When Ag2CuPSe4 (C2) is calculated with PBEsol, the V/N is 23 Å^3/atom.
When In3Sn (I4/mmm) is calculated with r2SCAN, the V/N is 27 Å^3/atom.
We ran rVV10 on I7Ta3Te (P63mc) and found that its V/N is 33 Å^3/atom.
When B3O15P3PbSr2 (C2) is calculated with PBEsol, the V/N is 12 Å^3/atom.
When BiRhSe (P213) is calculated with PBEsol, the V/N is 21 Å^3/atom.
When CaMgP2TeSe5 (P1) is calculated with MACE-MPA-0+D3(BJ) (machine-learned potential), the V/N is 26 Å^3/atom.
When CdI2 (C2/m) is calculated with r2SCAN+D3(BJ), the V/N is 36 Å^3/atom. When CdI2 (P3m1) is measured, the volume is 35.47 Å³/atom (diffraction).
We ran r2SCAN+SOC on Au2Pd3Sn2 (C2/m) and found that its V/N is 17 Å^3/atom.
We ran GFN1-xTB (tight binding) on zinc blende AlP (F-43m) and found that its V/N is 22 Å^3/atom.
When AlCuGa2IrNi (I4mm) is calculated with r2SCAN, the V/N is 13 Å^3/atom.
When Cs3NaTe4 (Immm) is calculated with r2SCAN, the V/N is 50 Å^3/atom.
We ran r2SCAN+rVV10 on GeNiTi half-Heusler and found that its V/N is 15 Å^3/atom.
When GeInLa3 (Fmmm) is calculated with PBEsol, the V/N is 29 Å^3/atom.
When Cd2Cs2SnTe4 (C2/m) is calculated with PBEsol, the V/N is 37 Å^3/atom.
When BaMg2SbBi (Cm) is calculated with PET-OMat-S (machine-learned potential), the V/N is 34 Å^3/atom.
When Ca2NiC2 (P-3m1) is calculated with PET-OMat-S (machine-learned potential), the V/N is 17 Å^3/atom.
When Al3Pt2Sr2 (C2/m) is calculated with HSE06, the V/N is 22 Å^3/atom.
When CuPt5 (Cmmm) is calculated with PBEsol, the V/N is 14 Å^3/atom.
When Ca2O4Si (C2/c) is calculated with r2SCAN, the V/N is 13 Å^3/atom. In experiments on Ca2O4Si (P21/c), the volume is 12.32 Å³/atom (diffraction).
We ran r2SCAN+D3(BJ)-ATM on CdGa4In3Zn4 (I4mm) and found that its V/N is 19 Å^3/atom.
When AgBO4Zn2 (I222) is calculated with MACE-MPA-0 (machine-learned potential), the V/N is 11 Å^3/atom.
We ran WC on Ga3K2NaTe6 (C2/m) and found that its V/N is 30 Å^3/atom.
When Lu4Na4S3Se5 (Cm) is calculated with r2SCAN, the V/N is 23 Å^3/atom.
We ran HSE06 on Ca3O12SrZr4 (P-42m) and found that its V/N is 13 Å^3/atom.